Calculated properties

elpasolite LaNaCs<sub>2</sub>Cl<sub>6</sub> by r²SCAN+rVV10 → energy of formation -2.53 eV/atom; vs observed: formation enthalpy = -2391 kJ/mol, or -2.478 eV/atom (ideal cryolite (elpasolite), cubic, single crystal, 298 K, solution calorimetry with thermochemical cycle)
InRb<sub>3</sub>S<sub>3</sub> [C2/m, monoclinic] by r²SCAN+rVV10 → energy of formation -1.28 eV/atom